First-principles data

When Y3As2 [P4/mbm] is calculated with GGA-PBE, the volume is 24.2 Å³ per atom.
We ran r²SCAN on CrS [C2/c] and found that its volume is 16.7 Å³ per atom. In the lab, CrS (P63/mmc) shows a volume of 14.81 Å³/atom (diffraction).
We ran r2SCAN+rVV10 on CsCu3Te2 [C2/m] and found that its volume is 25.1 Å³ per atom.
When Tl2Y2SnTe5 [R3m] is calculated with r²SCAN, the volume is 34.7 Å³ per atom.
When ScAl2Cr3S8 [R-3m] is calculated with r²SCAN, the volume is 18.8 Å³ per atom.
When SrPb3Se4 [Pm-3m] is calculated with r2SCAN+rVV10, the volume is 29.3 Å³ per atom.
When Li2PtS2 [Immm] is calculated with r2SCAN+rVV10, the volume is 18.0 Å³ per atom.
We ran r²SCAN on Ra2YPaO6 [Fm-3m] and found that its volume is 17.4 Å³ per atom.
When MnTiI2Cl2 [P2/m] is calculated with r2SCAN+U+rVV10, the volume is 28.7 Å³ per atom.
When LiMgZrRh [F-43m] is calculated with r²SCAN, the volume is 16.8 Å³ per atom.
We ran r2SCAN+U on Al3V3O8 [R-3m] and found that its volume is 9.8 Å³ per atom.
We ran GGA-PBE on Zr2TiPb [P42/mmc] and found that its volume is 21.7 Å³ per atom.
We ran r²SCAN on Li6RhBr8 [I4/mmm] and found that its volume is 21.7 Å³ per atom.
We ran GGA-PBEsol on Cr4Fe5Ge2 [R-3m] and found that its volume is 11.0 Å³ per atom.
We ran r²SCAN on TiCrP [Pnma] (spin-restricted) and found that its volume is 12.8 Å³ per atom. In the lab, TiCrP (P-62m) shows a volume of 12.96 Å³/atom (diffraction).
We ran r²SCAN on TaN [I4/mcm] and found that its volume is 13.9 Å³ per atom. When TaN (P6/mmm) is measured, the volume is 11.28 Å³/atom (diffraction).